{"compound": "SnAg2Ni2Sb", "space_group": "P4mm", "system": "on the lattice of Ag2Au2SnSb", "method": "r2SCAN", "minimum optical phonon frequency ω_min at the Γ point (imaginary modes negative) [cm⁻¹]": -78.86}
{"compound": "CaPbF4", "space_group": "P4/mmm", "method": "PBEsol", "remark": "doubtful", "average electron effective mass [m_0]": 0.84}
{"compound": "CrVMoWC2", "space_group": "P4mm", "method": "r2SCAN", "minimum optical phonon frequency ω_min at the Γ point (imaginary modes negative) [cm⁻¹]": 126.2}
{"compound": "K2MoO2S2", "space_group": "C2/c", "method": "r2SCAN", "calculated band-gap energy [eV]": 2.31}
{"compound": "GaTlMg2Li2O6", "space_group": "C2", "method": "HSE06", "minimum optical phonon frequency ω_min at the Γ point (imaginary modes negative) [cm⁻¹]": 122.0}
{"compound": "InAgTe2O8", "space_group": "C2/m", "method": "HSE06", "volume per atom [Å³ per atom]": 17.4}
{"compound": "KScSTe", "space_group": "R3m", "method": "TM", "calculated band-gap energy [eV]": 0.75}
{"compound": "Li7Sb", "space_group": "P-6m2", "method": "HSE06", "ΔH_f [eV/atom]": -0.28}
{"compound": "CuCaN", "space_group": "P42/mmc", "method": "TASK", "average electron effective mass [m_0]": 0.18}
{"compound": "InLaCa2N", "space_group": "P4/mmm", "method": "r2SCAN", "calculated band-gap energy [eV]": 0.00}
{"compound": "YRbTe2", "space_group": "R3m", "method": "SCAN", "ΔH_f [eV/atom]": -1.59}
{"compound": "ZnTaTiC", "space_group": "R3m", "method": "PBEsol", "bulk elastic modulus [GPa]": 160}
{"compound": "ScYF6", "space_group": "Fm-3m", "method": "r2SCAN", "total (electronic + ionic) dielectric constant": 6.5}
{"compound": "ScKO2", "space_group": "R3m", "method": "r2SCAN", "remark": "without LO-TO splitting", "highest Γ-point phonon frequency [cm⁻¹]": 532}
{"compound": "Sc2Sr3O6", "space_group": "I4/mmm", "method": "PBEsol", "total (electronic + ionic) dielectric constant": 30.2}
{"compound": "ordered CuIn0.5Al0.5Se1.5S0.5", "space_group": "P1", "method": "LDA", "volume per atom [Å³ per atom]": 21.3}
{"compound": "RhNb", "space_group": "P2/m", "method": "vdW-DF3-opt2", "calculated band-gap energy [eV]": 0.00, "experiment": "RhNb (L1_0, P4/mmm): band gap = 0 eV (a metal, no gap)"}
{"compound": "NiNb5", "space_group": "Cmmm", "system": "at 5 GPa", "method": "PET-MAD-S 1.6 (machine-learned potential)", "volume per atom [Å³ per atom]": 16.3, "experiment": "NiNb5 (Fd-3m) at ambient pressure: volume = 16.44 Å³/atom (diffraction)"}
{"compound": "ordered Sr0.5Ca0.5O", "space_group": "P4/mmm", "system": "at 8 GPa", "method": "r2SCAN-L", "volume per atom [Å³ per atom]": 14.6}
{"compound": "InPd4Lu", "space_group": "F-43m", "system": "on the lattice of LuCu4In", "method": "SevenNet-0 (machine-learned potential)", "remark": "without LO-TO splitting", "highest Γ-point phonon frequency [cm⁻¹]": 421}
{"compound": "SiO2", "space_group": "P6322", "system": "+1.6% uniaxial strain along [0001]", "method": "non-SCC DFTB (tight binding)", "energy difference ΔE with respect to the unstrained lattice [meV per atom]": 2.630, "uniaxial stress (tension positive) [GPa]": 3.628}
{"compound": "Ba2ScO3F", "space_group": "P4/nmm", "method": "PET-OMat-S (machine-learned potential)", "volume per atom [Å³ per atom]": 17.4}
{"compound": "ordered Al0.5Ga0.5P0.5Sb0.5", "space_group": "Pmc21", "method": "LDA", "remark": "doubtful: the gap is so narrow that the bands may be inverted", "average electron effective mass [m_0]": 0.14}
{"compound": "Pb2TlKCl6", "space_group": "R3", "method": "r2SCAN", "volume per atom [Å³ per atom]": 33.5}